Simulation summary

rMS-RPBEl gives P substituting for S in K2Li2SSe (P4mm) (1 in 4) a calculated maximum gap around the Fermi energy of 2.318 eV and a calculated energy gap between occupied and unoccupied states of 0.482 eV.
DSH predicts that niobium trisulphide-I has a calculated maximum gap around the Fermi energy of 1.192 eV and a calculated energy gap between occupied and unoccupied states of 1.192 eV. In the lab, it shows a band gap of 1.0 eV (photoconduction edge).
HSE gives the (010) surface of TiTaNi2Si2 (Amm2) (7.9 Å film) (remark: doubtful: it includes the strain energy of another functional's geometry) a surface energy γ of 2.13 J/m2.
r2SCAN+D3(BJ) gives MoWS2Se2 (P2/m) a hole effective mass (harmonic mean over directions) of 0.807 m0, a median photon energy hν for optical transitions of 4.197 eV and an enthalpy of mixing ΔH_mix from the Pnnm end members WSSe and MoSSe of -2.254 meV per atom.